C4H4O3N2 (P-1): calculated and measured properties

Volume
- calculated, CHGNet 0.3.0+D3(BJ) (machine-learned potential): 8.653 Å³/atom
- calculated, r2SCAN+D4: 8.805 Å³/atom
- calculated, HSE06+D3: 8.925 Å³/atom
- calculated, r2SCAN+D3(BJ): 8.753 Å³/atom
- calculated, r2SCAN+rVV10: 8.62 Å³/atom
- calculated, rVV10: 8.895 Å³/atom
- lab: 9.08 Å³/atom (150 K, diffraction)